Compound & lab value & Theory & Bulk modulus B [GPa] \\
\hline
Th3P4-type Ti$_{3}$N$_{4}$ & bulk modulus 290 GPa (X-ray P-V equation of state in a diamond anvil cell) & r2SCAN meta-GGA & 149 \\